## VSe2 (P-3m1)
HSE03 results
remark: not the ground state
theoretical band gap: 0.00 eV

## zinc-blende CdS (F-43m), (110) surface, 10.4 Å film
PBE0@PBE results
theoretical band gap: 3.22 eV
observed: bulk CdS (sphalerite, F-43m): band gap 2.42 eV (298 K)

## Li2CO3 (C2/m)
r²SCAN results
theoretical band gap: 5.19 eV
observed: Li2CO3 (C2/c): optical gap 7.5 eV (roughly, between 7.1 and 7.6 eV by the onset's assumed shape, at 295 K, by reflection electron energy loss spectroscopy)

## Se (C2)
HSE results
theoretical band gap: 1.12 eV
observed: Se (hexagonal selenium, P3121): band gap 1.8 eV (quoted experimental value)

## CaGa2, (10-10) film, about 8 Å thick
DFT-LDA results
theoretical band gap: 0.00 eV

## MgZnO2 (Pmc21)
GGA-PBEsol results
theoretical band gap: 1.94 eV
observed: Mg0.5Zn0.5O (alloy): band gap 4.5 eV (film)

## Th2Cu (I4/mcm), (101) face, 8.9 Å film
r²SCAN results
theoretical band gap: 0.00 eV
observed: bulk Th2Cu (I4/mcm): band gap 0 eV (a metal, no gap)

## cubic ScN, (110) face, 16.0 Å film
HSE results
theoretical band gap: 1.00 eV
observed: bulk ScN (Fm-3m): band gap 0.9 eV

## AlBN2 (R3m), (11-20) face, 5.7 Å film
r²SCAN results
theoretical band gap: 3.17 eV

## FeSb2 (Pnnm), (001) face, 4.7 Å film
r²SCAN results
remark: doubtful
theoretical band gap: 0.00 eV
observed: bulk FeSb2 (Pnnm): band gap 0.03 eV (single crystal, thermally activated resistivity)

## HfPtS2Se2 (Imm2), (110) surface, 10.6 Å film
HSE06+D3(BJ)-ATM results
theoretical band gap: 0.87 eV

## CsNaCl2 (R-3m), (11-20) face, 11.1 Å film
PBEsol+D3(BJ) results
theoretical band gap: 4.15 eV